Simulation summary

Calculations on BiAuBa₂ (Fm3̄m) with DFT-PBEsol yield a cell volume per atom of 34.7 Å^3/atom.

Calculations on Al₂GaYN₄ (Pmm2) (+1.2% uniaxial strain along [010]) with DFT-PBEsol yield a cell volume per atom of 12.3 Å^3/atom.

Calculations on Co₂ScHf₃ (Fmm2) with DFT-PBEsol yield a cell volume per atom of 17.5 Å^3/atom.

With PET-OMat-S (machine-learned potential), we obtain for Ni3InSn2 (P6/mmm) (+1.5% biaxial strain in the (0001) plane) a cell volume per atom of 17.9 Å^3/atom.

Calculations on InCu₄Sc (F4̄3m) with r2SCAN+rVV10 yield a cell volume per atom of 14.2 Å^3/atom.

With MACE-MPA-0 (machine-learned potential), we obtain for GaZnRh₄Sc₂ (P4/mmm) a cell volume per atom of 15.2 Å^3/atom.

With DFT (r2SCAN), we obtain for Ni₃PdSi₄ (Amm2) (+1% biaxial strain in the (100) plane) a cell volume per atom of 12.1 Å^3/atom.

Calculations on In₂SrSe₄ (I422) with optB88-vdW yield a cell volume per atom of 30.0 Å^3/atom.

Calculations on 1T-PtSe₂ with r2SCAN+D3(BJ) yield a cell volume per atom of 21.0 Å^3/atom. As measured, it has a volume of 20.18 Å³/atom (diffraction).

Calculations on CuIrZr (Cmcm) (at 15 GPa) with SevenNet-0 (machine-learned potential) yield a cell volume per atom of 15.3 Å^3/atom.

Calculations on perovskite ZnKF₃ (at 5 GPa) with optB88-vdW yield a cell volume per atom of 13.0 Å^3/atom. When ZnKF3 (Pm-3m) at ambient pressure is measured, the volume is 13.29 Å³/atom (diffraction).

Calculations on Cd₄Zn₂SeTe₅ (P3m1) with hybrid DFT (HSE06) yield a cell volume per atom of 32.1 Å^3/atom.

Calculations on Ga₂Al₃InN₆ (Cm) (+1.5% biaxial strain in the (001) plane) with PET-OMAD-S+D3(BJ) (machine-learned potential) yield a cell volume per atom of 11.5 Å^3/atom.

Calculations on SnLu₂N (R3̄m) with BEEF-vdW yield a cell volume per atom of 19.5 Å^3/atom.

With DFT-PBEsol, we obtain for Mg₃Rb₂GeP₄ (C222) a cell volume per atom of 25.0 Å^3/atom.

With DFT (LDA), we obtain for Hf2Pb (I4/mmm) a cell volume per atom of 21.3 Å^3/atom.

Calculations on Ga₃BP₄ (R3m) with vdW-DF-cx yield a cell volume per atom of 18.5 Å^3/atom.

Calculations on ordered GeS₀.₂Se₀.₈ (I4/mmm) with BEEF-vdW yield a cell volume per atom of 23.1 Å^3/atom.

With rigid-ion Morse (force field), we obtain for pyrite-type GeO₂ a cell volume per atom of 8.9 Å^3/atom. In the lab, GeO2 (P42/mnm) shows a volume of 9.21 Å³/atom (diffraction).

Calculations on ZrIn₂F₆ (P3̄m1) (-2.4% biaxial strain in the (0001) plane) with r2SCAN+rVV10 yield a cell volume per atom of 17.1 Å^3/atom.

Calculations on V2Al3 (C2/m) (-1% uniaxial strain along [001]) with DFT (r2SCAN) yield a cell volume per atom of 14.3 Å^3/atom.

Calculations on Ir3Ga2Al (P4/mmm) with r2SCAN-L yield a cell volume per atom of 13.9 Å^3/atom.

With PET-OMat-S (machine-learned potential), we obtain for ZnRb₂O₂ (I4/mmm) a cell volume per atom of 24.4 Å^3/atom. Experiment gives ZnRb2O2 (P21/c) a volume of 21.15 Å³/atom (diffraction).

With HISS, we obtain for RuNb₂ (P3̄m1) a cell volume per atom of 16.1 Å^3/atom.

Calculations on Sn₂Si₇C (R3m) (+1.5% biaxial strain in the (0001) plane) with DFT-PBEsol yield a cell volume per atom of 20.9 Å^3/atom.

With hybrid DFT (HSE06), we obtain for SrCaSc2P2O2 (Pm) a cell volume per atom of 22.7 Å^3/atom.

With DFT-PBEsol, we obtain for GaHf₂C (R3̄m) (+0.75% uniaxial strain along [11-20]) a cell volume per atom of 15.9 Å^3/atom.

Calculations on CGe₂Si₇ (R3m) with DFT (r2SCAN) yield a cell volume per atom of 18.7 Å^3/atom.

Calculations on ZnCd₃S₃Se (Pm) with DFT-PBEsol yield a cell volume per atom of 24.0 Å^3/atom.

With DFT-PBEsol, we obtain for Hf4GeC3 (Pm-3m) a cell volume per atom of 14.0 Å^3/atom.

Calculations on WCu4 (I4/mmm) with DFT (r2SCAN) yield a cell volume per atom of 12.4 Å^3/atom.

Calculations on GaSiTe (C2/m) with SCAN+rVV10 yield a cell volume per atom of 26.4 Å^3/atom.